First-principles data

MnCoOS [Cm, no. 8] (-1% uniaxial deformation along [010]) was studied in PBE, where its largest single-site spin moment (m_max) equals 4.056 Bohr magnetons, its energy difference ΔE with respect to the unstrained lattice equals 0.394 meV per atom and its longitudinal stress in uniaxial tension (+) or compression (−) equals -0.933 GPa.

Within r2SCAN, Mn₂PI [Cm, no. 8] (-3% uniaxial deformation along [100]) is found to have a largest single-site spin moment (m_max) of 4.054 Bohr magnetons.

bismuth iron aluminum oxide (Bi₂FeAlO₆) [R3, no. 146] was studied in vdW-DF-cx (remark: not the ground state), where its largest single-site spin moment (m_max) equals 3.939 Bohr magnetons.

FeBr3 [R-3] (-2.4% biaxial strain in the (0001) plane) was studied in rVV10, where its largest single-site spin moment (m_max) equals 3.586 Bohr magnetons, its energy difference ΔE with respect to the unstrained lattice equals 5.632 meV per atom and its half-trace of the in-plane stress tensor (compression negative) equals -1.468 GPa. In experiments on unstrained FeBr3 (R-3), the ordered moment is 4.9 μB (single crystal, for Fe, 4.8 K, single-crystal neutron diffraction).

Within HSE06, CuCr₂S₂Te₂ [Cm, no. 8] ((100)-plane biaxial strain: -2.25%) is found to have a largest single-site spin moment (m_max) of 3.198 Bohr magnetons.

LiFeS2 [C2/m] was studied in rSCAN, where its largest single-site spin moment (m_max) equals 1.126 Bohr magnetons.

chromium(III) oxide (Cr₂O₃) [R-3c, no. 167] ((10-10)-plane biaxial strain: +1%) was studied in PBEsol, where its largest single-site spin moment (m_max) equals 2.530 Bohr magnetons, its energy difference ΔE with respect to the unstrained lattice equals 1.743 meV per atom and its half-trace of the in-plane stress tensor (compression negative) equals 3.260 GPa. In experiments on unstrained Cr2O3 (corundum, R-3c), the ordered moment is 2.8 μB (for Cr, neutron diffraction).

Within PBE, CdMnSSe [Cm] (-1.5% biaxial strain in the (001) plane) is found to have a largest single-site spin moment (m_max) of 4.196 Bohr magnetons.